{"formula": "Ca2ZrSnO6", "sg": "Pmm2", "case": "on the lattice of Pb2ZrSnO6", "xc": "PBEsol", "electron effective mass [m_e]": 0.40}
{"formula": "Ba₂SrZr₃O₉", "sg": "No. 35", "xc": "vdW-DF-C09", "remark": "doubtful", "electron effective mass [m_e]": 0.48}
{"formula": "ordered Sn₁.₅Ge₁.₅Cl₈", "sg": "No. 1", "case": "uniaxial strain ε = +4.5% along [100]", "xc": "HSE06", "electron effective mass [m_e]": 1.20}
{"formula": "CHI₃", "sg": "No. 173", "case": "at 8 gigapascals", "xc": "LDA", "electron effective mass [m_e]": 0.43}
{"formula": "C12H8O4S4", "sg": "C2221", "case": "-2.4% biaxial strain in the (001) plane", "xc": "BLYP+D3", "electron effective mass [m_e]": 1.62}
{"formula": "Al₂Se₅", "sg": "No. 12", "case": "at 1.5 gigapascals", "xc": "rev-vdW-DF2", "electron effective mass [m_e]": 0.23}
{"formula": "C6N6Se3", "sg": "P21/m", "xc": "HSE06+D3(BJ)", "electron effective mass [m_e]": 1.26}
{"formula": "LiF₂H", "sg": "No. 166", "xc": "LDA", "electron effective mass [m_e]": 0.75}
{"formula": "ScZrTaO₆", "sg": "No. 102", "xc": "r2SCAN", "electron effective mass [m_e]": 1.49}
{"formula": "ScTlSe₂O₈", "sg": "No. 164", "xc": "vdW-DF-cx", "electron effective mass [m_e]": 0.61}
{"formula": "CaMg₃Ge₈O₂₀", "sg": "No. 6", "xc": "PBEsol", "electron effective mass [m_e]": 0.30}
{"formula": "Cs2SnPbSe6", "sg": "P1", "case": "+2% biaxial strain in the (001) plane", "xc": "HSE06", "remark": "doubtful: it relaxed to a cell whose proportions differ from the given one's by over 8%", "electron effective mass [m_e]": 0.78}
{"formula": "Be2CuScTe4", "sg": "I-42m", "xc": "PBEsol", "electron effective mass [m_e]": 0.75}
{"formula": "Na₂PdS₂", "sg": "No. 36", "xc": "PBEsol", "electron effective mass [m_e]": 0.65}
{"formula": "Nb₂MoO₈", "sg": "No. 35", "case": "at 7.5 gigapascals", "xc": "GLLB-SC", "remark": "doubtful: the result may have an error that comes from the set-up or the analysis", "electron effective mass [m_e]": 2.47}
{"formula": "C₁₂H₁₂N₂Te₂", "sg": "No. 2", "case": "at 6 gigapascals", "xc": "r²SCAN+D3(BJ)", "electron effective mass [m_e]": 0.71}
{"formula": "SnPSe", "sg": "No. 52", "xc": "r²SCAN+rVV10", "electron effective mass [m_e]": 0.57}
{"formula": "CdZn₃SSe₃", "sg": "No. 8", "xc": "r2SCAN", "electron effective mass [m_e]": 0.13}
{"formula": "Pb2CdS2Se", "sg": "C2/m", "xc": "SOGGA", "electron effective mass [m_e]": 0.18}
{"formula": "Li₂CaPH", "sg": "No. 63", "xc": "r2SCAN", "electron effective mass [m_e]": 1.04}
{"formula": "Rb₂TeCl₄Br₂", "sg": "No. 139", "case": "uniaxial strain ε = -1.6% along [110]", "xc": "GLLB-SC", "electron effective mass [m_e]": 0.68}
{"formula": "La₂MoO₆", "sg": "No. 121", "case": "at 6 gigapascals", "xc": "PBEsol", "remark": "doubtful", "electron effective mass [m_e]": 1.15}
{"formula": "beta-Al2TiO5", "sg": "Cmcm", "xc": "r2SCAN", "electron effective mass [m_e]": 2.58}
{"formula": "MgGa₂SnO₆", "sg": "No. 164", "xc": "LDA", "remark": "doubtful: it relaxed to a cell whose proportions differ from the given one's by over 8%", "electron effective mass [m_e]": 0.20}
{"formula": "SrTiO₃ (strontium titanate)", "sg": "No. 87", "experimental value": "SrTiO3 (Pm-3m): electron mass 1.8 mₑ (roughly, a density-of-states mass, at light doping, below 9 K, from the electronic specific heat, on Nb-doped single crystals)", "xc": "LAK", "remark": "doubtful", "electron effective mass [m_e]": 2.77}
{"formula": "CuAlBr₄ (copper(I) tetrabromoaluminate)", "sg": "No. 82", "xc": "r2SCAN", "electron effective mass [m_e]": 0.36}
{"formula": "Na2Nb2Se3O", "sg": "P3m1", "xc": "HSE06", "electron effective mass [m_e]": 0.60}
{"formula": "LiZrCoSi", "sg": "No. 216", "case": "keeping the LiZrIrSi lattice", "xc": "LDA (VWN)", "remark": "doubtful", "electron effective mass [m_e]": 3.40}
{"formula": "CsHgTlCl₆", "sg": "No. 149", "xc": "r2SCAN", "electron effective mass [m_e]": 1.03}
{"formula": "C₄H₈N₁₀O₈", "sg": "No. 2", "case": "at 6 gigapascals", "xc": "HSEsol", "remark": "doubtful", "electron effective mass [m_e]": 3.39}
{"formula": "Si3C4", "sg": "C2/m", "case": "on the lattice of Ge3C4", "xc": "PBEsol", "electron effective mass [m_e]": 0.43}
{"formula": "Cs2AgRhF6", "sg": "Fm-3m", "xc": "r2SCAN", "electron effective mass [m_e]": 0.98}